Simulation summary

Hg3Bi4Sb2 [P-1]; r2SCAN+rVV10; elastic stiffness constant C45 0.3 GPa; elastic stiffness constant C46 -0.2 GPa; elastic stiffness constant C56 0.1 GPa
C₇H₁₀NO₅P [P1̄]; r2SCAN+rVV10; principal component of the electric field gradient at the phosphorus site 3.93 ×10²¹ V/m²; asymmetry parameter η of the P EFG tensor 0.21; principal component of the electric field gradient at the nitrogen site 3.17 ×10²¹ V/m²; asymmetry parameter η of the N EFG tensor 0.24; unsigned quadrupole coupling constant (QCC) of N 1.57 MHz; highest N NQR frequency 1.27 MHz
Zr₅GaSn₃ [P6₃/mcm]; r2SCAN; NN Zr–Ga separation 2.73 Å; Zr–Zr nearest-neighbor distance 2.95 Å; NN Zr–Sn separation 2.99 Å
PdCuAl2 [Fm-3m]; r2SCAN; ⟨q_Bader⟩(Pd) -2.46 e; ⟨q_Bader⟩(Cu) -0.93 e; ⟨q_Bader⟩(Al) 1.69 e
Ti₂MnPtC [P4/mmm]; r2SCAN; small-sphere absorption in water over the 400–700 nm range 12 μm²/μm³; small-sphere absorption in water over the 700–1350 nm range 6.2 μm²/μm³
HfTaCo₂Ir₂Zn₂ [P4̄m2]; r2SCAN; volume dependence of the magnetic moment, ∂ln m/∂ln V 1.65; bulk modulus B 205 GPa
Ba2RhAu [P21/m]; r2SCAN (remark: metallic, and in good metals electrons carry most of the heat); K/G 2.46; longitudinal speed of sound 2.57 km/s; sound velocity v_T (shear mode) 1.32 km/s; average speed of sound 1.48 km/s; Debye temperature θ_D 141 K; theoretical minimum κ_L 0.30 W/(m·K)
La2ZnNiO6 [C2/m]; r2SCAN+U; E_f -2.55 eV per atom
4Hc-TaSe₂; r2SCAN+rVV10 (remark: metallic, and in good metals electrons carry most of the heat); K/G 1.65; longitudinal speed of sound 3.16 km/s; sound velocity v_T (shear mode) 1.83 km/s; average speed of sound 2.03 km/s; Debye temperature θ_D 215 K; theoretical minimum κ_L 0.48 W/(m·K); vs experiment: TaSe2 (1T, commensurate CDW (star-of-David), triclinic AC stacking, P-1): Debye temperature 206 K (single crystal, calorimetric, specific heat)
La₂Bi₂O₇ [P2₁]; r2SCAN; E_f -2.29 eV per atom
RhIr2Zn8 [Immm]; r2SCAN; avg. Bader vol. (Rh) 17.6 Å³; avg. Bader vol. (Ir) 20.3 Å³; avg. Bader vol. (Zn) 12.1 Å³
Sc₃IrZn₃Ge₂ [P6̄2m]; r2SCAN; λ_dip (reflectance) 530 nm; reflectivity at the dip 40 %
KPtO3 [R-3]; r2SCAN; elastic stiffness constant C15 8.1 GPa
Rh₂TeO₆ [P4₂/mnm]; HSE06; theoretical lowest direct bandgap 1.71 eV; theoretical energy gap including spin-orbit interaction 1.50 eV; theoretical direct band gap with SOC 1.75 eV
C₁₂H₁₆CaN₁₂O₁₆Rb₂ [C2/m]; r2SCAN+rVV10; linear pressure coefficient of E_g -15.6 meV/GPa; theoretical volumetric deformation potential of the energy gap 0.36 eV; theoretical V(∂E_g^dir/∂V) 0.23 eV; bulk modulus B 23.4 GPa
TlScCr₂O₈ [P3̄m1]; r2SCAN; ⟨q_Bader⟩(Tl) 0.92 e; ⟨q_Bader⟩(Sc) 2.19 e; ⟨q_Bader⟩(Cr) 2.22 e; ⟨q_Bader⟩(O) -0.94 e